Calculations on CuAu-I ordered In0.5Ga0.5As (at 6 GPa) with PET-MAD-S 1.6 (machine-learned potential) (remark: without LO-TO splitting) yield a highest zone-center phonon of 267 cm⁻¹.
With PET-MAD-S 1.6 (machine-learned potential), we obtain for Al2Sc2BN5 (R3m) (remark: without LO-TO splitting) a highest zone-center phonon of 1101 cm⁻¹.
With PBEsol, we obtain for HfSnSO (P3m1) (remark: without LO-TO splitting) a highest zone-center phonon of 433 cm⁻¹.
With PET-OMat-S (machine-learned potential), we obtain for α-GaN (+1.5% biaxial strain in the (0001) plane) (remark: without LO-TO splitting) a highest zone-center phonon of 656 cm⁻¹. In the lab, unstrained GaN (P63mc) shows a highest zone-centre phonon of 692 cm⁻¹ (300 K, inelastic x-ray scattering).
Calculations on rock-salt InAs (Fm-3m) with PBEsol+D3 (remark: without LO-TO splitting) yield a highest zone-center phonon of 130 cm⁻¹. In the lab, InAs (zinc blende, F-43m) shows a highest zone-centre phonon of 218.7 cm⁻¹ (300 K, micro-Raman backscattering).
Calculations on hexagonal close-packed Re (+3% biaxial strain in the (11-20) plane) with PET-OMat-S (machine-learned potential) (remark: without LO-TO splitting) yield a highest zone-center phonon of 108 cm⁻¹.
Calculations on In2Al2PBi3 (Pmm2) with MACE-MPA-0+D3(BJ) (machine-learned potential) (remark: without LO-TO splitting) yield a highest zone-center phonon of 375 cm⁻¹.
With PET-OMat-S (machine-learned potential), we obtain for Mn2FeNi5 (Pmmm) (remark: without LO-TO splitting) a highest zone-center phonon of 291 cm⁻¹.
Calculations on NbScS4 (I-4) with MACE-MPA-0 (machine-learned potential) (remark: without LO-TO splitting) yield a highest zone-center phonon of 406 cm⁻¹.
With PET-OMat-S (machine-learned potential), we obtain for CsCl-type RuSi (remark: without LO-TO splitting) a highest zone-center phonon of 230 cm⁻¹.
With r2SCAN, we obtain for rock-salt CaSe (remark: without LO-TO splitting) a highest zone-center phonon of 182 cm⁻¹. Measurements on CaSe (Fm-3m) find a highest zone-centre phonon of 168 cm⁻¹ (single crystal, infrared reflection).
Calculations on Ni3Ta3Ge2Si (P-6) with MACE-MPA-0 (machine-learned potential) (remark: without LO-TO splitting) yield a highest zone-center phonon of 386 cm⁻¹.
With PET-OMAD-S+D3(BJ) (machine-learned potential), we obtain for CdZn3O4 (P3m1) (+1.5% uniaxial strain along [0001]) (remark: without LO-TO splitting) a highest zone-center phonon of 583 cm⁻¹.
With PBE, we obtain for Na2MoO4 (Fd-3m) (remark: without LO-TO splitting) a highest zone-center phonon of 869 cm⁻¹. Experiment gives Na2MoO4 (Fd-3m) a highest zone-centre phonon of 888 cm⁻¹ (cubic spinel, powder, 300 K, Raman spectroscopy).
With SevenNet-0 (machine-learned potential), we obtain for Al2GaBNAs3 (Amm2) (remark: without LO-TO splitting) a highest zone-center phonon of 607 cm⁻¹.
With r2SCAN, we obtain for RuFeTe2Se2 (P2/m) (+1.5% biaxial strain in the (100) plane, other dimensions held) (remark: doubtful; without LO-TO splitting) a highest zone-center phonon of 280 cm⁻¹.